{"compound": "Al4Ni3", "space_group": "No. 12", "method": "PBEsol", "volume per atom [Å³/atom]": 14.1}
{"compound": "KRbHg7", "space_group": "P3m1", "method": "optB86b-vdW", "volume per atom [Å³/atom]": 30.1}
{"compound": "nickeline (NiAs)", "space_group": "P63/mmc", "method": "r2SCAN", "volume per atom [Å³/atom]": 14.1, "expt.": "volume 14.07 Å³/atom (diffraction)"}
{"compound": "NbSi4Ti", "space_group": "No. 22", "method": "PBEsol", "volume per atom [Å³/atom]": 14.1}
{"compound": "HfO4Ti", "space_group": "No. 113", "method": "CHGNet 0.3.0 (machine-learned potential)", "volume per atom [Å³/atom]": 11.7}
{"compound": "WPtPd", "space_group": "Imm2", "method": "MACE-MPA-0 (machine-learned potential)", "volume per atom [Å³/atom]": 15.3}
{"compound": "rutile-type O2Zr", "space_group": "No. 136", "method": "rigid-ion Morse (force field)", "volume per atom [Å³/atom]": 12.8, "expt.": "O2Zr (P21/c): volume 11.74 Å³/atom (diffraction)"}
{"compound": "Al2RhRu", "space_group": "No. 123", "method": "r2SCAN", "volume per atom [Å³/atom]": 13.2}
{"compound": "Ta4As3P", "space_group": "C2", "method": "PET-OMat-S (machine-learned potential)", "volume per atom [Å³/atom]": 17.2}
{"compound": "HgO8S2Zn", "space_group": "No. 6", "method": "PBEsol", "volume per atom [Å³/atom]": 12.0}
{"compound": "BaO6SrZr2", "space_group": "No. 121", "method": "PET-OMAD-S (machine-learned potential)", "volume per atom [Å³/atom]": 14.1}
{"compound": "Cs2AgInCl6 double perovskite", "space_group": "Fm-3m", "method": "PET-OMat-S+D3(BJ) (machine-learned potential)", "volume per atom [Å³/atom]": 29.0, "expt.": "volume 28.68 Å³/atom (213 K, diffraction)"}
{"compound": "Co3Ge2Ni", "space_group": "No. 6", "method": "PBEsol", "volume per atom [Å³/atom]": 11.2}
{"compound": "HfZrTi6O16", "space_group": "P1", "method": "GFN1-xTB (tight binding)", "volume per atom [Å³/atom]": 11.0}
{"compound": "MgGdGa", "space_group": "P-62m", "method": "MACE-MPA-0 (machine-learned potential)", "volume per atom [Å³/atom]": 23.2}
{"compound": "SiSn7", "space_group": "No. 215", "method": "PBEsol", "volume per atom [Å³/atom]": 32.8}
{"compound": "Al2AsSb", "space_group": "No. 8", "method": "PET-MAD-S 1.6 (machine-learned potential)", "volume per atom [Å³/atom]": 26.1}
{"compound": "I8MgZn3", "space_group": "No. 164", "method": "LDA", "volume per atom [Å³/atom]": 29.2}
{"compound": "CsO8Rb2Ta", "space_group": "No. 121", "method": "MACE-MPA-0 (machine-learned potential)", "volume per atom [Å³/atom]": 18.4}
{"compound": "PtCdPb", "space_group": "P4/nmm", "method": "SevenNet-l3i5 (machine-learned potential)", "volume per atom [Å³/atom]": 24.8}
{"compound": "GeSi8Sn", "space_group": "No. 8", "method": "GFN1-xTB (tight binding)", "volume per atom [Å³/atom]": 23.0}
{"compound": "Ge2Ru2Th", "space_group": "No. 139", "method": "r2SCAN", "volume per atom [Å³/atom]": 18.2}
{"compound": "LaLu2O6Y", "space_group": "No. 6", "method": "SevenNet-l3i5+D3(BJ) (machine-learned potential)", "volume per atom [Å³/atom]": 13.8}
{"compound": "CaSrTe2", "space_group": "No. 123", "method": "PBEsol", "volume per atom [Å³/atom]": 33.7}
{"compound": "AlAsIn3Sb3", "space_group": "No. 160", "method": "r2SCAN", "volume per atom [Å³/atom]": 31.9}
{"compound": "CoNiW2", "space_group": "No. 47", "method": "PET-OMat-S (machine-learned potential)", "volume per atom [Å³/atom]": 13.3}
{"compound": "Ga3In3S2Se4", "space_group": "No. 8", "method": "PBE+D3(BJ)", "volume per atom [Å³/atom]": 25.7}
{"compound": "Ca3AsPO8", "space_group": "R3m", "method": "MACE-MPA-0+D3(BJ) (machine-learned potential)", "volume per atom [Å³/atom]": 12.2}
{"compound": "Lu2PbPd2", "space_group": "No. 127", "method": "r2SCAN", "volume per atom [Å³/atom]": 21.4, "expt.": "volume 21.07 Å³/atom (diffraction)"}
{"compound": "AlGaSb2", "space_group": "No. 8", "method": "PBE", "volume per atom [Å³/atom]": 23.9}
{"compound": "MoN2W", "space_group": "No. 156", "method": "SevenNet-0 (machine-learned potential)", "volume per atom [Å³/atom]": 12.0}
{"compound": "GePdPtSi", "space_group": "No. 6", "method": "PBE", "volume per atom [Å³/atom]": 16.0}